How well do first-principles methods describe Cu(IO3)2·2H2O (P21/c)?

### Volume
| source | value | notes |
|---|---|---|
| r2SCAN+rVV10 | 11.25 Å³/atom | calculated |
| measured | 11.73 Å³/atom | diffraction |